Task: estimate the r2SCAN+U result for orthorhombic CrGe$_2$O$_6$ (Cmmm) (remark: the magnetic order is undecided).
Answer: maximum magnetic moment on an individual atom 1.95 μB, J$_s$ 0.28 T, abs((N_↑ − N_↓)/(N_↑ + N_↓)) at E$_F$ 100 % and FM stabilisation energy against the most favourable competing order 0.0 meV per magnetic atom

Task: estimate the r²SCAN result for tetragonal ReCo$_2$Pd$_2$ (I4/mmm).
Answer: total magnetic moment per atom 0.00 μB per atom

Q: What does r²SCAN give for tetragonal SrCaRh$_4$As$_4$ (P4/mmm) (without spin polarization)?
A: The E$_f$ is -0.86 eV atom⁻¹.

Task: estimate the GGA-PBE result for KNbSe2 (P63/mmc).
Answer: calculated density 5.18 g/cc, ΔE vs. competing phases 34 meV atom⁻¹ and cohesion energy 4.27 eV atom⁻¹

Q: What does HSE06 give for Cs3AcF6 (R3)?
A: The computed smallest valence-to-conduction band separation at the same k-point is 7.43 eV.

Q: What does GGA-PBE give for hexagonal TiZn$_2$ (P6$_3$/mmc)?
A: The calculated density is 6.53 g/cc, the ΔE vs. competing phases is -3 meV atom⁻¹, the cohesion energy is 2.70 eV atom⁻¹ and the density of states at the Fermi level is 0.60 per eV per atom.

Task: estimate the r²SCAN result for tetragonal YTh$_2$As$_3$ (I4/mmm).
Answer: cell volume per atom 26.4 Å³/atom

Task: estimate the r²SCAN result for hexagonal CaZn$_2$N$_2$ (P6$_3$/mmc).
Answer: clamped-ion permittivity ε$_∞$ computed with the r2SCAN functional 7.13

Task: estimate the HSE06 result for tetragonal Li$_2$Mg$_2$Mn$_3$As$_4$ (I$\bar{4}$2m).
Answer: computed smallest valence-to-conduction band separation at the same k-point 1.75 eV

Q: What does r2SCAN+rVV10 give for KNb3O8 (Pmmn)?
A: The cell volume per atom is 15.4 Å³/atom.
In the lab, KNb3O8 (Cmcm) shows a volume of 14.91 Å³/atom (diffraction).

Q: What does r2SCAN+U give for monoclinic LiMg$_3$MoO$_5$ (P2)?
A: The cell volume per atom is 9.7 Å³/atom.

Task: estimate the r²SCAN result for PaCo2Si2 (I4/mmm).
Answer: total magnetic moment per atom 0.00 μB per atom